revPBE+D3 run on tetragonal BaO2 finished: volume = 16.8 Å³ per atom [measured: volume 16.52 Å³/atom (diffraction)]
r2SCAN+D3 run on YAg2 (space group I4/mmm) finished: volume = 20.8 Å³ per atom
revPBE+D3 run on Gd5Si3 (space group P63/mcm) finished: volume = 24.0 Å³ per atom [measured: volume 25.19 Å³/atom (diffraction)]
DFT-HSE06 run on rock salt KI finished: volume = 45.6 Å³ per atom [measured: volume 44.09 Å³/atom (diffraction)]
LAK run on BaIn2O4 (space group P21/c) finished: volume = 15.3 Å³ per atom [measured: volume 14.68 Å³/atom (diffraction)]
DFT-r2SCAN run on magnesite (MgCO3) (space group R-3c) finished: volume = 9.2 Å³ per atom [measured: volume 9.32 Å³/atom (diffraction)]
optB88-vdW run on rutile MgF2 finished: volume = 11.1 Å³ per atom [measured: volume 10.73 Å³/atom (diffraction)]
B3LYP run on dolomite CaMg(CO3)2 (space group R-3) finished: volume = 10.9 Å³ per atom [measured: volume 10.67 Å³/atom (297 K, diffraction)]